DFT results

Na2SrCaSb2 [P-4m2], superlattice with 3/3 periodicity / PET-MAD-S 1.6 (machine-learned potential) / mean atomic volume: 35 Å^3/atom
CaMgLa2Ga8 [P-4m2], superlattice with 2/2 periodicity / MACE-MPA-0 (machine-learned potential) / mean atomic volume: 21 Å^3/atom
SnPtSSe3 [Cm] / r²SCAN+D3(BJ) / mean atomic volume: 23 Å^3/atom
Li2SiTe3 [Imm2] / HSE06 / mean atomic volume: 29 Å^3/atom
CsAgCdSe2 [I-4m2] / GGA-PBEsol / mean atomic volume: 28 Å^3/atom
LaCuSi [P63/mmc] / MACE-MPA-0 (machine-learned potential) / mean atomic volume: 22 Å^3/atom; vs measured: volume 21.41 Å³/atom (diffraction)
ZrNbGa [P4/nmm] / PET-MAD-S 1.6 (machine-learned potential) / mean atomic volume: 19 Å^3/atom
MnCoFe2 [P4/mmm], superlattice with 3/3 periodicity / MEAM (force field) / mean atomic volume: 12 Å^3/atom
BaCaSi4 [P6/mmm], superlattice with 1/1 periodicity / HSE06 / mean atomic volume: 22 Å^3/atom
MnRhCoGa [F-43m] / GGA-PBEsol / mean atomic volume: 12 Å^3/atom
silver thiogallate (AgGaS2) [P3m1] / HSE06 / mean atomic volume: 19 Å^3/atom; vs measured: AgGaS2 (I-42d): volume 21.30 Å³/atom (diffraction)
Ga2In2PAs3 [Pmm2] / GGA-PBEsol / mean atomic volume: 25 Å^3/atom
cubic tin(II) telluride / GGA-PBEsol / mean atomic volume: 31 Å^3/atom; vs measured: volume 31.11 Å³/atom (diffraction)
AuAl [P21/m] / MACE-MPA-0 (machine-learned potential) (remark: doubtful) / mean atomic volume: 18 Å^3/atom
SrCdBiH [P4/nmm] / r²SCAN / mean atomic volume: 24 Å^3/atom
TiNiPt2Ga2 [Amm2] / GGA-PBEsol / mean atomic volume: 14 Å^3/atom
zincblende cadmium selenide [F-43m] / r²SCAN / mean atomic volume: 29 Å^3/atom; vs measured: CdSe (P63mc): volume 28.05 Å³/atom (diffraction)
Pd2AlSn [Pmc2_1], superlattice with 1/1 periodicity / HSE06 / mean atomic volume: 17 Å^3/atom
TaWAs2 [Pmc2_1], superlattice with 1/1 periodicity / HSE06 / mean atomic volume: 17 Å^3/atom
MnFe6Pt [Pmm2] / MACE-MPA-0 (machine-learned potential) / mean atomic volume: 13 Å^3/atom
AlB2-type ZrB2 [P6/mmm] / GGA-PBEsol / mean atomic volume: 10 Å^3/atom; vs measured: volume 10.18 Å³/atom (diffraction)
TiNb [P-6m2], 3 + 3 superlattice / PET-MAD-S 1.6 (machine-learned potential) / mean atomic volume: 18 Å^3/atom
cesium cyanide (CsCN) [R3m] / WC / mean atomic volume: 24 Å^3/atom
hcp indium [P6_3/mmc] / HSE06 / mean atomic volume: 27 Å^3/atom; vs measured: In (I4/mmm): volume 25.49 Å³/atom (diffraction)
Li2TaNbFe2Sn2 [P-4m2], superlattice with 1/1 periodicity / GGA-PBEsol / mean atomic volume: 14 Å^3/atom
CsRb2Au3As2 [R-3m] / PET-OMAD-S+D3(BJ) (machine-learned potential) / mean atomic volume: 27 Å^3/atom
beta-molybdenum digermanide [I4/mmm] / PET-OMat-S (machine-learned potential) / mean atomic volume: 15 Å^3/atom; vs measured: MoGe2 (Pnma): volume 15.65 Å³/atom (diffraction)
Sc2Te3 [I41md] / HSE06 / mean atomic volume: 43 Å^3/atom; vs measured: Sc2Te3 (Fddd): volume 29.41 Å³/atom (298 K, diffraction)
MoSi2-type Au2Al / GGA-PBEsol / mean atomic volume: 16 Å^3/atom
Ca2Sn2AsP [P4mm] / HSE06 / mean atomic volume: 26 Å^3/atom
Ti2TaNbBi2 [P4mm], superlattice with 1/1 periodicity / SevenNet-0 (machine-learned potential) / mean atomic volume: 20 Å^3/atom
MoWNi6 [P4/mmm], superlattice with 1/1 periodicity / GGA-PBEsol / mean atomic volume: 12 Å^3/atom